Task: estimate the rigid-ion Morse (force field) result for Si$_2$GeO$_6$ [C2] (+1.6% (010) biaxial strain) (remark: without LO-TO splitting).
Answer: top zone-centre optical mode 1051 cm^-1

Task: estimate the PET-MAD-S 1.6 (machine-learned potential) result for TiMoN$_2$ [C2/m] (+0.8% (100) biaxial strain).
Answer: E$_{strained}$ − E$_{unstrained}$ 2.051 meV atom⁻¹ and average in-plane stress (tensile positive) 4.190 GPa

Q: What does PBEsol give for PbZnS$_2$ [R$\bar{3}$m] (at 2 gigapascals)?
A: The volume per atom is 20.3 Å³/atom.

Task: estimate the revPBE+D3(BJ) result for B2 AuMg (+1.2% uniaxial strain parallel to [001]).
Answer: calculated band gap E$_g$ 0.00 eV

Q: What does r²SCAN+rVV10 give for Cd$_5$S$_3$Se$_2$ [R3m]?
A: The CBM effective mass is 0.12 m₀.

Q: What does PBE0 give for TiSi$_2$O$_6$ [C222]?
A: The calculated E$_g$^dir is 6.987 eV.

Q: What does GW (G₀W₀@PBE) give for B4 MgS (relaxed from Cmc2_1)?
A: The calculated band gap E$_g$ is 5.13 eV.

Task: estimate the MACE-MPA-0 (machine-learned potential) result for MnNiAl$_2$ [P4/mmm].
Answer: ΔE$_f$ -0.48 eV/atom

Task: estimate the PBE result for HgLa2PbSi2 [#44].
Answer: electronic density of states near the Fermi level (within about 0.2 eV) 0.379 states/eV per atom

Q: What does PBE+D3(BJ) give for WMoSe$_4$ [P$\bar{6}$m2] (-0.8% (0001) biaxial strain)?
A: The ε(0) is 14.0.

Q: What does PBE give for chalcostibite CuSbS$_2$ (-0.8% (001) biaxial strain)?
A: The unit-cell parameter a is 6.085 Å, the lattice constant b is 3.803 Å, the unit-cell edge length c is 14.59 Å, the density is 4.908 g cm⁻³, the mean nearest-neighbour distance is 2.347 Å and the minimum first-shell coordination distance d$_{min}$ of S is 2.293 Å.
Experimentally, CuSbS2 (Pnma) has a = 6.018, b = 3.796, c = 14.495 Å (diffraction, on the paper's own axes). Experimentally, unstrained CuSbS2 (chalcostibite, Pnma) has a density of 4.95 g/cm³.

Task: estimate the PBE result for Zn5Se2Te3 [I-4m2] (-1.5% uniaxial strain along [001]).
Answer: calculated band gap E$_g$ 0.93 eV

Q: What does PBEsol give for a sheet of NbO2 (-0.8% uniaxial strain along a shortest lattice vector) (remark: doubtful: the cells may differ in a second way, such as a distortion that only some of them made, so their differences needn't come from the stated change)?
A: The work function φ is 7.01 eV.

Q: What does LDA give for alpha-quartz-type AlPO$_4$?
A: The volume per atom is 12.5 Å³/atom.
Experimentally, it has a volume of 12.88 Å³/atom (298 K, diffraction).

Task: estimate the PBEsol result for ScInN$_2$ [Pmn2$_1$] (+1.6% uniaxial strain parallel to [001]) (remark: without LO-TO splitting).
Answer: top zone-centre optical mode 619 cm^-1

Task: estimate the r2SCAN result for B$_4$N$_3$P [P$\bar{4}$3m].
Answer: bulk modulus K 291 GPa

Q: What does PBE+D3(BJ) give for TiSeTe [P6$_3$mc]?
A: The volume per atom is 23.8 Å³/atom.

Q: What does PBEsol give for Ni3Cu5 [Cm] (+2.25% biaxial strain in the (001) plane)?
A: The volume per atom is 11.2 Å³/atom.

Q: What does PBE+D3(BJ) give for WMo3S8 [Cm] (+1% uniaxial strain along [010])?
A: The d$_{max}$ from W to its first coordination shell is 2.410 Å and the strain averaged over the two transverse directions is -0.208 %.

Task: estimate the PBEsol result for GdPt$_4$In [F$\bar{4}$3m] (+1.5% (001) biaxial strain).
Answer: density 16.02 g cm⁻³, mean nearest-neighbour distance 2.803 Å, minimum first-shell coordination distance d$_{min}$ of Gd 3.101 Å, d$_{max}$ from Gd to its first coordination shell 3.285 Å and strain along the (001) plane normal -1.790 %

Q: What does PBE give for GeSi7C8 [P3m1] (+2.25% shear strain between [1-100] and [0001])?
A: The mean nearest-neighbour distance is 1.897 Å, the minimum first-shell coordination distance d$_{min}$ of Si is 1.882 Å and the d$_{max}$ from Si to its first coordination shell is 1.913 Å.

Q: What does PET-OMat-S (machine-learned potential) give for CdSiN2 [R3m]?
A: The ΔE$_f$ is -0.13 eV/atom.

Task: estimate the LDA result for MgLa4P4O [P-43m].
Answer: volume per atom 23.3 Å³/atom

Q: What does MACE-MPA-0 (machine-learned potential) give for InSc$_2$N$_3$ [Immm]?
A: The volume per atom is 11.9 Å³/atom.

Task: estimate the PBEsol result for Ge$_3$C$_5$ [P$\bar{4}$3m] (remark: without LO-TO splitting).
Answer: top zone-centre optical mode 830 cm^-1

Q: What does PBE give for TeMoSe6 [Pmm2]?
A: The volume per atom is 35.5 Å³/atom.

Task: estimate the PBEsol result for W3Mo5N8 [P3m1] (+0.8% uniaxial strain along [0001]).
Answer: electronic density of states near the Fermi level (within about 0.4 eV) 0.380 states/eV per atom, E$_{strained}$ − E$_{unstrained}$ 1.286 meV atom⁻¹ and uniaxial stress σ (positive in tension) 5.575 GPa

Task: estimate the LDA result for SnSi$_3$O$_8$ [C2] (+0.5% uniaxial strain parallel to [001]).
Answer: d$_{max}$ from Si to its first coordination shell 1.630 Å and strain averaged over the two transverse directions 0.001 %

Q: What does r²SCAN+rVV10 give for simple cubic Bi [Pm-3m] (at 2 GPa)?
A: The electronic density of states near the Fermi level (within about 0.2 eV) is 0.507 states/eV per atom and the ⟨v$_F$⟩ is 18.23 10⁵ m/s.

Q: What does HSE06 give for InGaAlP$_3$ [Pmm2]?
A: The calculated band gap E$_g$ is 2.06 eV.

Q: What does HSE06@PBE give for InAlSeTe [P3m1] (ε$_{biax}$ = +1.6% in the (0001) plane, all other strains zero)?
A: The calculated band gap E$_g$ is 0.88 eV.

Task: estimate the PBE result for Pd$_2$NCl [P4$_2$].
Answer: electronic density of states near the Fermi level (within about 0.4 eV) 0.551 states/eV per atom